First-principles data

Crystal & Symmetry & System & Theory & Remark & Result & experimental value \\
\hline
Cd$_{5}$HgS$_{6}$ & P3m1 & - & HSE06@PBE & - & computed band gap E$_{g}$ 1.6 eV & - \\
Pd$_{2}$NiCd & Pmm2 & - & DFT-LDA & - & total magnetic moment per atom 0.1 Bohr magnetons per atom & - \\
PdNiSi$_{2}$ & Pmc2$_{1}$ & - & GGA-PBEsol & - & longest Pd–neighbour distance in the first coordination sphere 2.786 angstrom & - \\
wurtzite magnesium monoxide & P6$_{3}$mc & (11-20) plane strained biaxially by +3% & GGA-PBEsol & - & computed minimum direct energy gap 3.291 eV & unstrained MgO (rock-salt, Fm-3m): band gap = 7.8 eV (approximate) \\
Hf2ZrBC2 & P3m1 & +2% uniaxial strain along [0001], other dimensions held & GGA-PBEsol & - & electronic DOS in a window of about ±0.2 eV centered on the Fermi energy 0.234 states/eV per atom & - \\
YLuSi$_{2}$O$_{7}$ & C2 & [010] axis strained by +2.25%, remaining dimensions unchanged & MACE-MPA-0 (machine-learned potential) & - & total energy per atom referenced to zero strain 4.068 meV per atom; uniaxial stress (tension positive) 4.413 GPa & - \\
AlInO$_{3}$ & R3c & (0001) plane strained biaxially by -0.8% & GGA-PBEsol & - & electron band mass 0.29 mₑ & - \\
beta-carborundum & - & (001) plane strained biaxially by -2% & non-SCC DFTB (tight binding) & - & total energy per atom referenced to zero strain 12.45 meV per atom; half-trace of the in-plane stress tensor (compression negative) -9.843 GPa & - \\
ordered Hf$_{0.5}$Zr$_{0.5}$S$_{2}$ & Pc & using the HfTiS$_{4}$ cell parameters & GGA-PBEsol & - & computed minimum direct energy gap 0.873 eV & - \\
hafnium germanate & P-4m2 & - & WC & - & electron band mass 0.25 mₑ & - \\
ordered Ta$_{0.25}$Nb$_{0.75}$Co$_{2}$ & R3m & - & GGA-PBE & - & mean atomic volume 13 A^3/atom & - \\
2H-gallium monoarsenide & - & - & DFT-LDA & - & ρ$_{calc}$ 5.436 g/cm³; mean NN distance 2.427 angstrom; unit cell dimension a 3.955 angstrom; lattice constant c 6.523 angstrom; mean distance d$_{avg}$ of the 4 nearest atoms from the As site 2.430 angstrom & a = 3.989, c = 6.564 Å (powder); GaAs (cubic, F-43m): density = 5.3 g/cm³ (single crystal) \\
Al$_{3}$P$_{2}$As & I-4m2 & - & GGA-PBE & - & formation energy from the elements -0.6 eV per atom & - \\
Hf2ZrSe6 & P-3m1 & -3% biaxial strain in the (0001) plane & PBE+D3(BJ) & - & unit cell dimension a 3.613 angstrom; lattice constant c 18.39 angstrom; ρ$_{calc}$ 7.365 g/cm³; mean NN distance 2.654 angstrom; shortest Se–neighbor distance in the first coordination shell 2.649 angstrom; longest Se–neighbour distance in the first coordination sphere 2.662 angstrom & - \\
YScAlN$_{3}$ & P3m1 & - & PET-OMat-S (machine-learned potential) & - & elastic stiffness constant C$_{44}$ 109.3 GPa & - \\
CoNiSi4 & R-3m & - & r²SCAN & - & electronic DOS in a window of about ±0.2 eV centered on the Fermi energy 0.168 states/eV per atom & - \\
beta-tridymite SiO2 & P63/mmc & at 4 GPa & r²SCAN & - & mean atomic volume 16 A^3/atom & SiO2 (P63/mmc) at ambient pressure: volume = 15.23 Å³/atom (diffraction) \\
Na$_{2}$PdC$_{2}$ & P-3m1 & (0001) plane strained biaxially by +2% & GLLB-SC & doubtful & m$_{h}$* (harmonic average over directions) 0.806 mₑ & - \\
ordered Hf$_{0.5}$Zr$_{0.5}$Se$_{2}$ & C2/m & (100) plane strained biaxially by +0.5% & PET-OMat-S+D3(BJ) (machine-learned potential) & - & minimum optical phonon frequency ω$_{min}$ at the Γ point (imaginary modes negative) 62.05 1/cm & - \\
In4PAs2Sb & Pm & -1.5% biaxial strain in the (001) plane & GGA-PBEsol & - & computed band gap E$_{g}$ 0.0 eV & - \\
Nb3ZrO8 & Cmmm & - & r²SCAN & - & ρ$_{calc}$ 6.602 g/cm³; mean NN distance 2.154 angstrom; unit cell dimension a 7.082 angstrom; lattice constant b 9.993 angstrom; lattice constant c 3.540 angstrom; mean distance d$_{avg}$ of the 8 nearest atoms from the Nb site 2.157 angstrom & - \\
WSSe & - & sheet, +2% uniaxial strain in its plane, at right angles to a shortest lattice vector & GGA-PBEsol & - & electron affinity χ 3.8 eV & - \\
WCrSe$_{4}$ & P-6m2 & - & rev-vdW-DF2 & - & unit cell dimension a 3.254 angstrom; lattice constant c 12.91 angstrom; ρ$_{calc}$ 7.736 g/cm³; mean NN distance 2.489 angstrom; shortest Cr–neighbor distance in the first coordination shell 2.439 angstrom; longest Cr–neighbour distance in the first coordination sphere 2.439 angstrom & - \\
anatase titanium(IV) oxide & - & +1% [110] uniaxial strain & PET-OMat-S+D3(BJ) (machine-learned potential) & without LO-TO splitting & highest optical phonon frequency at Γ 616 1/cm & unstrained TiO2 (anatase, I41/amd): highest zone-centre phonon = 639 cm⁻¹ (powder, Raman) \\
YAlB$_{2}$N$_{4}$ & R3m & - & GGA-PBEsol & - & minimum optical phonon frequency ω$_{min}$ at the Γ point (imaginary modes negative) -64.34 1/cm; ε$_{∞}$ (isotropic average) 7.661; mean long-wavelength refractive index 2.768 & - \\
FeCoB$_{2}$ & P2$_{1}$/m & +4.5% [001] uniaxial strain & r²SCAN & - & electronic DOS in a window of about ±0.2 eV centered on the Fermi energy 0.489 states/eV per atom; spin polarization near the Fermi level -55.26 %; maximum atom-resolved spin moment 1.696 Bohr magnetons & - \\
MnCr$_{2}$Se$_{4}$ & C2/m & using the MnCr$_{2}$S$_{4}$ cell parameters & GGA-PBEsol & - & mean NN distance 2.388 angstrom; average first-shell bond length around the Se site 2.444 angstrom & - \\
ordered CdS$_{0.5}$Se$_{0.5}$ & Cm & Cm ordering, 56% unlike pairs & r²SCAN & - & formation energy from the elements -0.8 eV per atom & - \\
Ag$_{2}$CuSn & Pmm2 & +1% [001] uniaxial strain & DFT-LDA & - & electronic DOS in a window of about ±0.2 eV centered on the Fermi energy 0.264 states/eV per atom & - \\
AuPSn$_{2}$O$_{6}$ & Pmm2 & - & GGA-PBEsol & - & formation energy from the elements -1.1 eV per atom & - \\
hedenbergite (CaFeSi$_{2}$O$_{6}$) & - & - & RPBE & - & maximum atom-resolved spin moment 3.579 Bohr magnetons & - \\
TaReSn$_{2}$S$_{8}$ & Pmm2 & - & r²SCAN+D3(BJ) & - & formation energy from the elements -0.5 eV per atom & - \\